Computed values

SOGGA run on LiRhS2 (space group P-3m1) finished: calculated energy band gap = 0.75 eV
DFT-r2SCAN run on (111) vacancy-ordered double perovskite Cs2TeCl6 surface (space group Fm-3m), thickness t = 6.0 Å finished: calculated energy band gap = 3.05 eV; vs experiment: bulk Cs2TeCl6 (Fm-3m): optical gap = 3.15 eV (powder, 300 K, UV-vis absorption)